Simulation summary

HSE06 predicts that Nb4Cr (space group R-3m) has a theoretical band gap of 0.00 eV.
PBEsol predicts that HfAsN (space group #129) has a theoretical band gap of 0.00 eV.
r²SCAN predicts that CuAlSTe (space group #9) (biaxial ε_∥ = +1%, (001) plane) has a theoretical band gap of 1.78 eV.
mBJ predicts that MoN2 (molybdenum dinitride) (space group #194) (at 15 GPa) has a theoretical band gap of 1.33 eV.
LDA+U+SOC predicts that Sc3FeO (space group #221) has a theoretical band gap of 0.00 eV.
rev-vdW-DF2 gives VGeSi (space group #107) a theoretical band gap of 0.00 eV.
HSE12s predicts that Co2AlSi (space group Immm) has a theoretical band gap of 0.00 eV.
vdW-DF2 gives fcc Ir (space group Fm-3m) (+1.6% biaxial strain in the (111) plane, other dimensions held) a theoretical band gap of 0.00 eV. In the lab, unstrained Ir (Fm-3m) shows a band gap of 0 eV (a metal, no gap).
HSE06 predicts that BaYB2O6 (space group R-3) has a theoretical band gap of 0.00 eV.
HSE06 gives InGa5P5Sb (space group #156) (biaxial ε_∥ = +2.4%, (0001) plane) a theoretical band gap of 0.35 eV.
evGW@r2SCAN gives Ga2AlN3 (space group #119) (at 5 GPa) a theoretical band gap of 4.62 eV. Measurements on Ga2AlN3 (alloy, P63mc) find a band gap of 4.09 eV (film, photoluminescence peak).
HSE06 predicts that Cd2InPN4 (space group #31) has a theoretical band gap of 1.47 eV.
HSE06 gives Pt3S2Se4 (space group #156) (lattice parameters set to Sn3S2Se4 values) a theoretical band gap of 0.94 eV.
r²SCAN predicts that FeRu3Ga12 (space group #38) has a theoretical band gap of 0.51 eV.
DD-r2SCANH gives Sn7GeAs8Se8 (space group P2) a theoretical band gap of 2.03 eV.
r²SCAN predicts that KNaS (space group P4/nmm) has a theoretical band gap of 3.11 eV.
MS-PBEl gives Cr2Ta2C3 (space group #12) (biaxially strained by +3% in the (010) plane, cell otherwise fixed) a theoretical band gap of 0.00 eV.
GW (G0W0 from r2SCAN) gives Ca2CdH6 (space group #225) a theoretical band gap of 2.10 eV.
optB88-vdW predicts that InAl3As4 (space group #215) (+1.6% [001] uniaxial strain) has a theoretical band gap of 1.42 eV.
PBE0 gives MgAu2F8 (space group #12) (biaxial ε_∥ = -4.5%, (001) plane) a theoretical band gap of 4.67 eV.
r2SCAN+SOC predicts that Rb4ZnP2 (space group #166) has a theoretical band gap of 1.10 eV.
PBEsol+D3 gives β-mercury(II) sulfide (space group #216) (-1% [001] uniaxial strain) a theoretical band gap of 0.00 eV. Experiment gives HgS (F-43m) an optical gap of 0.54 eV (film, absorption edge from transmission and reflection).
HSE06 predicts that TaPbSe2 (space group #187) has a theoretical band gap of 0.00 eV. Experiment gives TaPbSe2 (P-6m2) a band gap of 0 eV (a metal, no gap).
HSE06 gives MgGeSbAsO8 (space group #8) (remark: doubtful: two programs disagree under PBEsol) a theoretical band gap of 3.29 eV.
HSE06 gives Ba2Zn (space group #12) a theoretical band gap of 0.00 eV.
r2SCAN+D3(BJ) gives ScBrI2 (space group #8) a theoretical band gap of 2.67 eV.
LDA predicts that Ag3CuAu2Sn2 (space group #38) has a theoretical band gap of 0.00 eV.
AM05 predicts that Al8Ge (space group #139) has a theoretical band gap of 0.00 eV.
HSE06 predicts that In4AlSb5 (space group #82) has a theoretical band gap of 0.64 eV.
r2SCAN-L predicts that BeCu2SnSe2S2 (space group #5) has a theoretical band gap of 0.50 eV.
BEEF-vdW gives Cu2CdSiS2Te2 (space group #5) (+2% [001] uniaxial strain) a theoretical band gap of 0.51 eV.
HSE06 gives Sr4SnTe5 (space group I4/mmm) a theoretical band gap of 1.24 eV.